Calculated properties

According to GGA-PBEsol, Zr2TaMoGe2 (space group Pmc21, no. 26) has a cell volume per atom of 18 Å3/atom.
According to GGA-PBEsol, ordered K0.2Na0.8I (space group Immm, no. 71) has a cell volume per atom of 35 Å3/atom.
At the GGA-PBEsol level, Ni2N (space group Pbcn) shows a cell volume per atom of 9 Å3/atom.
According to MACE-MPA-0 (machine-learned potential), CoPtPd2Si4 (space group Pm, no. 6) has a cell volume per atom of 14 Å3/atom.
In the lab, PdF3 (R-3c) shows a volume of 12.78 Å³/atom (diffraction). At the r²SCAN level, palladium(II) hexafluoropalladate(IV) (PdF3) (space group R-3c, no. 167) shows a cell volume per atom of 13 Å3/atom.
At the PET-OMat-S (machine-learned potential) level, LaAgGa (space group P63/mmc, no. 194) shows a cell volume per atom of 24 Å3/atom.
According to GGA-PBEsol, SnPbSSe (space group Pmmn, no. 59) has a cell volume per atom of 26 Å3/atom.
At the r²SCAN level, NaAc2OsSe6 (space group Fm-3m, no. 225) shows a cell volume per atom of 26 Å3/atom.